crystal; symmetry; case; method; remark; result; expt.
Mn2C(120); Pnnm; -; r²SCAN; -; surface energy γ 2.08 J m⁻²; -
CrVF8; P2_1; -; r2SCAN+U+rVV10; -; "maximum local moment m_max 2.37 μB; saturation magnetisation μ_0M_s 0.00 T; FM stabilisation energy against the most favourable competing order -5 meV per magnetic atom"; -
ZrTi2Si; P4_2/n; -; r²SCAN; -; calculated VBM–CBM gap 0.00 eV; -
NaSrCd2GeBi; P2_1/m; -; r2SCAN+rVV10; -; "G 22 GPa; modulus of elasticity in tension 56 GPa"; -
MgInMoO4; Imma; -; r2SCAN+U; -; volume per atom 12.2 A^3/atom; -
Ti3TaC; C2/m; -; r²SCAN; -; "G 61 GPa; modulus of elasticity in tension 162 GPa"; -
Cu5TeS4; P-3m1; -; HSE06+D3; -; formation enthalpy -0.14 eV atom⁻¹; -
Co3MnSe4; P-4m2; -; r2SCAN+rVV10; -; "mass density 5.26 g/cm³; energy above the lowest-energy combination of other phases 35 meV per atom; cohesive energy Ec 4.08 eV atom⁻¹"; -
CoAu2Te5; P-1; -; r2SCAN+rVV10; the magnetic order is undecided; "maximum local moment m_max 0.08 μB; saturation magnetisation μ_0M_s 0.00 T; Fermi-level spin polarization magnitude 6 %; FM stabilisation energy against the most favourable competing order 0.0 meV per magnetic atom"; -
CuNiCoSnS4; P-421m; -; r2SCAN+rVV10; -; formation enthalpy -0.42 eV atom⁻¹; -
La2VTe4; C2/m; -; r2SCAN+rVV10; the magnetic order is undecided; net magnetization 0.00 μB per atom; -
MnZr3N5; C2/m; -; r²SCAN; the magnetic order is undecided; "maximum local moment m_max 3.34 μB; saturation magnetisation μ_0M_s 0.08 T; Fermi-level spin polarization magnitude 48 %; FM stabilisation energy against the most favourable competing order -43 meV per magnetic atom"; -
NaSrNbVO6; P2_1; -; r²SCAN; -; "calculated smallest valence-to-conduction band separation at the same k-point 0.63 eV; bandgap calculated with spin–orbit coupling (SOC) 0.53 eV"; -
calcium metaborate; Pa-3; -; r²SCAN; -; "mass density 3.44 g/cm³; energy above the lowest-energy combination of other phases 28 meV per atom; cohesive energy Ec 6.56 eV atom⁻¹"; density 3.426 g/cm³ (IV, high-pressure form)
Ti3Mn2H2; I4/mmm; -; r²SCAN; -; bulk modulus 73 GPa; -
lithium borohydride(100); P4_2/n; -; r²SCAN; perhaps lowered by a distortion; surface energy γ 0.13 J m⁻²; -
Co8Ni3; C2/m; -; r²SCAN; -; net magnetization 1.52 μB per atom; -
BiMo2O7(O3); P21/m; -; r2SCAN+rVV10; the magnetic order is undecided; net magnetization 0.08 μB per atom; -
NiGeO3; Pna2_1; -; r2SCAN+U; -; formation enthalpy -1.63 eV atom⁻¹; -
Mn7Fe16O32; P-1; -; HSE06; -; "calculated smallest valence-to-conduction band separation at the same k-point 2.21 eV; mass density 4.90 g/cm³; energy above the lowest-energy combination of other phases 49 meV per atom"; -
rubidium tetraborate; P-1; -; r²SCAN; -; volume per atom 12.8 A^3/atom; volume 12.80 Å³/atom (diffraction)
Ag2CoGe2Te5; Pmma; -; r2SCAN+rVV10; -; volume per atom 25.3 A^3/atom; -
SbO2; Pna21; -; G0W0 from r2SCAN (with r2SCAN's spin-orbit coupling added); -; "calculated lowest direct energy gap at the G0W0 level including spin–orbit interaction 3.96 eV; calculated minimum direct gap minus fundamental gap from G0W0 with spin-orbit coupling 0.04 eV"; -
K4Cr4Te7Se; R3m; -; r2SCAN+rVV10; -; "maximum local moment m_max 3.34 μB; saturation magnetisation μ_0M_s 0.31 T; FM stabilisation energy against the most favourable competing order 31 meV per magnetic atom"; -
CaBi2ZrS6; P2/c; -; r²SCAN; -; volume per atom 26.6 A^3/atom; -
Ba3Hf2O7; I4/mmm; -; HSE06; -; calculated VBM–CBM gap 5.19 eV; -
LaCo2Cu3; P6/mmm; -; r²SCAN; -; "mass density 8.30 g/cm³; energy above the lowest-energy combination of other phases 163 meV per atom; cohesive energy Ec 4.13 eV atom⁻¹; electronic density of states at the Fermi level N(EF) 0.62 per eV per atom"; -
YbSc2S4; Pnma; -; HSE06; -; calculated VBM–CBM gap 0.87 eV; -
ScAlSiO5; C2/c; -; r²SCAN; -; formation enthalpy -3.35 eV atom⁻¹; -
Zr2GeO2; P21/m; no spin; r²SCAN; -; "mass density 6.44 g/cm³; cohesive energy Ec 6.73 eV atom⁻¹; electronic density of states at the Fermi level N(EF) 0.124 per eV per atom"; -
VSCl; F-43m; -; r2SCAN+rVV10; -; "mass density 3.43 g/cm³; energy above the lowest-energy combination of other phases 19 meV per atom; cohesive energy Ec 4.54 eV atom⁻¹"; -
Cu5Si2S; Cmcm; -; r²SCAN; -; formation enthalpy -0.13 eV atom⁻¹; -